First-principles data

## Ti5VC3 in Cmmm, #65, neutral titanium vacancy (Vac_Ti) (site 3 of 4), 36-atom cell
DFT-LDA results
D(E) averaged from about 0.4 eV below to about 0.4 eV above EF: 0.743 states/eV per atom

## BaIrGeO6 in P312, #149, (11-20) face, 7.7 Å film
hybrid DFT (HSE06) results
remark: not the ground state
IP: 7.2 eV

## FeCo2PdNi4 in P-4m2, #115, neutral nickel vacancy (VNi) (next to 4 Co, 2 Fe, 4 Ni and 2 Pd), 32-atom cell
DFT (r2SCAN) results
D(E) averaged from about 0.4 eV below to about 0.4 eV above EF: 0.784 states/eV per atom
spin polarization near EF: -64.83 %
total spin magnetic moment of the cell: 39.13 μ_B
largest single-site spin moment (m_max): 3.092 μ_B

## Br2 Ca1 Cl1 K1 in Cmcm, substitutional Rb on the K site, site fraction 1/6
DFT (r2SCAN) results
cell length a: 4.261 Å
unit-cell edge length b: 14.17 Å
c lattice constant: 10.26 Å
average distance from the dopant site to its 8 nearest neighbors: 3.422 Å
relative variation of the volume per atom: 0.987 %

## YSc5AlN7 in Cm, #8, neutral scandium vacancy (VSc) (site 3 of 5), 42-atom cell
HISS results
remark: doubtful: the moment doesn't fit the electron count, so bands are partly filled on this k-mesh
calculated widest gap in the density of states around EF: 1.235 eV
calculated HOMO-LUMO energy gap ΔEHL: 0.000 eV
total spin magnetic moment of the cell: 2.25 μ_B
largest single-site spin moment (m_max): 0.746 μ_B

## N-phase sodium metaniobate
SCAN results
mean atomic volume: 12 Å3/atom
experimental value: volume 11.93 Å³/atom (84 K, diffraction)

## Mg3S2Se in Cc, #9, (010) face, 18.3 Å film
DFT (PBEsol) results
electron affinity χ: 3.4 eV

## Li2CdSiS4 in I-4, #82
DFT (PBEsol) results
elastic stiffness constant C13: 37.88 GPa
elastic stiffness constant C33: 58.53 GPa
elastic stiffness constant C44: 25.90 GPa
νH: 0.321
longitudinal sound velocity vl (polycrystalline): 4.806 km s⁻¹
polycrystalline transverse sound velocity: 2.470 km s⁻¹

## BeZnSn2As4 in I-4
HISS+SOC results
calculated E_gap: 1.3 eV

## WCo2Ni in I-4m2, (100) surface, 7.1 Å film
optPBE-vdW results
remark: doubtful: it includes the strain energy of another functional's geometry
surface energy per unit area: 3.0 J/m^2

## RbScGaF7 in Amm2, #38
rSCAN results
remark: doubtful: it includes the strain energy of another functional's geometry
excess enthalpy over a mechanical mixture of Cmmm RbSc2F7 and Cmmm RbGa2F7: 10.95 meV per atom

## palmierite-type strontium orthovanadate
DD-r2SCANH results
calculated widest gap in the density of states around EF: 6.632 eV
calculated HOMO-LUMO energy gap ΔEHL: 6.632 eV
experimental value: band gap 3.75 eV (powder, UV-vis diffuse reflectance)

## Mg2LaSi2 in P4/mmm, neutral Si-on-Mg antisite, 40-atom cell
HISS results
D(E) averaged from about 0.4 eV below to about 0.4 eV above EF: 0.285 states/eV per atom

## RuCu3S4 in I-42m, #121
DFT-LDA results
D(E) averaged from about 0.4 eV below to about 0.4 eV above EF: 0.480 states/eV per atom

## alpha-cristobalite SiO2 in P41212, Zn substituting for Si, 1 in 8
DFT (r2SCAN) results
total spin magnetic moment of the cell: 2 μ_B
largest single-site spin moment (m_max): 0.441 μ_B

## VPt3S3Se5 in Cm, #8, 2D sheet, 2 layers
HSE06+D3(BJ) results
remark: doubtful: this k-mesh is coarse for a metal
IP: 5.7 eV

## FePd3 in C2/m, Cd substituting for Pd (site 3 of 3), 1 in 24
DFT (PBEsol) results
remark: doubtful: it relaxed to a cell whose proportions differ from the given one's by over 8%
substitution energy E_sub: -0.1 eV

## Hf3NiGe2 in Pnma, #62, (100) face, 5.3 Å film
DFT (PBEsol) results
D(E) averaged from about 0.2 eV below to about 0.2 eV above EF: 0.863 states/eV per atom

## Co4Ag5Cu3 in P3m1, #156, substitutional gold on the silver site (AuAg) (site 5 of 5), 20% Au
TASK results
D(E) averaged from about 0.4 eV below to about 0.4 eV above EF: 0.564 states/eV per atom
spin polarization near EF: -56.43 %
total spin magnetic moment of the cell: 7.895 μ_B
largest single-site spin moment (m_max): 2.069 μ_B

## langasite-type Pb3Mn3P2TeO14, neutral oxygen vacancy (VO) (site 1 of 3), 46-atom cell, from the pure elements
DFT (PBEsol) results
remark: not the ground state
ΔEf: 4.2 eV

## ThIrAl in P31m, #157
mBEEF results
D(E) averaged from about 0.4 eV below to about 0.4 eV above EF: 0.623 states/eV per atom

## SnGeS3 in P21/c, #14, 2D sheet, 2 layers
r2SCAN+rVV10 results
cleavage energy: 0.3 J/m^2

## tetradymite-type Sb2SeTe2 in R-3m, #166, substitutional aluminum on the antimony site (AlSb), 25% Al
HISS+SOC results
calculated widest gap in the density of states around EF: 0.532 eV
calculated HOMO-LUMO energy gap ΔEHL: 0.532 eV
experimental value: undoped Sb2SeTe2 (R-3m): band gap 0.34 eV (296 K, optical transmission)

## BaAgBiS3 in P21/m, #11, (001) face, 8.8 Å film
hybrid DFT (HSE06) results
calculated Eg^dir: 2.607 eV